Calculated properties

Crystal  Space group  Case  measured  Theory  Remark  Result
SrZnO2  P3_121  substitutional P on the O site (P_O), on 1 of 18 sublattice sites  SrZnO2 (Pnma): band gap = 3.95 eV (nanostructure, optical absorption edge)  r²SCAN  -  calculated widest gap near the Fermi level 1.349 eV; calculated gap between filled and empty levels 0.827 eV
Bi3TaO7  C222_1  substitutional Mo on the Ta site (Mo_Ta), on 1 of 4 sublattice sites  -  r2SCAN+D3(BJ)  -  net spin moment of the cell 1 μB
SbSeCl  R-3m  substitutional Sn on the Sb site (Sn_Sb), on 1 of 8 sublattice sites  -  DFT-LDA  -  calculated gap between filled and empty levels 0.000 eV
Bi4TeSe3S2  Cm  -  -  r2SCAN+D3(BJ)  -  volume 29.0 Å³ per atom
V2Cr2GaSe8  Imm2  -  -  r²SCAN  -  density of states within about 0.4 eV of the Fermi level 0.270 states/eV per atom; spin polarisation near the Fermi level 96.53 %; largest spin moment on one atom 2.988 μB
SnGe2  Pmm2  -  -  r²SCAN  -  lattice constant a 4.217 Å; lattice constant b 4.230 Å; lattice constant c 18.03 Å
InSnBi(11-20) slab  P3m1  d_slab = 8.5 Å  -  DFT-LDA  doubtful: it includes the strain energy of another functional's geometry  surface energy 0.44 J/m²
K2HF  P4/mmm  substitutional Sr on the K site (Sr_K) (next to 4 F and 2 H), on 1 of 16 sublattice sites  -  r²SCAN  -  substitution energy 0.94 eV
211 MAX phase Ta2AlC  -  substitutional Sb on the Ta site (Sb_Ta), on 1 of 16 sublattice sites  -  vdW-DF-cx  doubtful: it includes the strain energy of another functional's geometry  substitution energy 4.97 eV
Sc10Sb3Te3  P-62m  substitutional Cl on the Te site (Cl_Te), on 1 of 6 sublattice sites  -  OFR2  -  density of states within about 0.4 eV of the Fermi level 0.832 states/eV per atom
Ag4In5  -  slab cut parallel to the (100) plane, slab thickness of about 10 Å  -  HSE  -  calculated band gap 0.00 eV
Sc3TaNb2C6  C2/m  (010) surface, 9.5 Å film  -  r²SCAN  -  work function 3.44 eV
Mg3TlInGa3  C2  -  -  MACE-MPA-0 (machine-learned potential)  -  volume 22.0 Å³ per atom
GaAl4As2Sb3  Cm  -  -  r²SCAN  -  volume 26.7 Å³ per atom
Sr5Ca2(010) slab  C2/m  d_slab = 8.7 Å  -  r2SCAN+D4  -  surface energy 0.42 J/m²
CuPtSb  Cmce  (001) surface, 12.9 Å film  -  r²SCAN  -  surface energy 1.30 J/m²
rhombohedral Ni3C  -  -  -  AM05  -  density of states within about 0.4 eV of the Fermi level 0.633 states/eV per atom
PtAu2(10-10) slab  P-3m1  d_slab = 12.2 Å  -  TM  -  density of states within about 0.2 eV of the Fermi level 0.491 states/eV per atom
MoAl5  R-3c  substitutional In on the Mo site (In_Mo), on 1 of 8 sublattice sites  -  GGA-PBEsol  -  density of states within about 0.4 eV of the Fermi level 0.356 states/eV per atom
TiPt2S2Se4  P-3m1  neutral Ti-on-Pt antisite (Ti_Pt), calculated in a cell of 36 atoms  -  HSE06+D3(BJ)  doubtful: the average over energy may be far from the value at the Fermi level itself, and can even change the other way  density of states within about 0.4 eV of the Fermi level 0.192 states/eV per atom
Na2PbMnBr6  R3  neutral Pb-on-Br antisite (Pb_Br) (site 2 of 2), calculated in a cell of 30 atoms  -  HSE  -  calculated widest gap near the Fermi level 1.668 eV; calculated gap between filled and empty levels 0.904 eV; net spin moment of the cell 16 μB; largest spin moment on one atom 4.566 μB
RaPbTeO6  P312  (11-20) surface, 5.5 Å film  -  HSE  -  electron affinity 4.61 eV
Ag2Cu7Al3  Imm2  neutral Cu vacancy (V_Cu) (site 2 of 4), relative to the pure elements, supercell of 36 atoms  -  HSE  doubtful: it includes the strain energy of another functional's geometry  formation energy 0.60 eV
TlCNS(010) slab  Pbcm  d_slab = 6.7 Å  -  HSE  -  calculated smallest direct gap 3.273 eV
CuAlSeTe  Cc  -  -  GGA-PBEsol  -  volume 24.0 Å³ per atom
HgSiO3  R-3c  -  -  r²SCAN  -  onset of strong absorption (10 per μm) 3.535 eV; reflectance at 589 nm 14.72 %; refractive index at 589 nm 2.245; extinction coefficient at 589 nm 0.004; refractive index at 193 nm 2.224; extinction coefficient at 193 nm 0.571
beta-FeB  -  -  ordered moment = 1.1 μB (for Fe, 4 K, magnetisation)  BLYP  -  density of states within about 0.2 eV of the Fermi level 0.807 states/eV per atom; spin polarisation near the Fermi level -76.90 %; largest spin moment on one atom 1.174 μB
Sb2Se3  -  substitutional Te on the Se site (Te_Se) (site 1 of 2) in a sheet, on 1 of 18 sublattice sites  -  GGA-PBEsol  doubtful: the result may have an error that comes from the set-up or the analysis  ionization potential 4.95 eV
Ta2W2MoN5  P-6m2  neutral Mo vacancy, 40-atom cell  -  GGA-PBEsol  -  density of states within about 0.4 eV of the Fermi level 0.327 states/eV per atom
ZrTi3Ni4Ge4  P-43m  -  -  MACE-MPA-0+D3(BJ) (machine-learned potential)  -  formation energy -0.68 eV per atom
HPbOI  Pnma  substitutional Sb on the Pb site (Sb_Pb), doped with 12.5% antimony  -  RS-DDH  doubtful  calculated widest gap near the Fermi level 1.893 eV
BaIr4Ge6  I-42m  -  -  HSE  -  density of states within about 0.4 eV of the Fermi level 0.166 states/eV per atom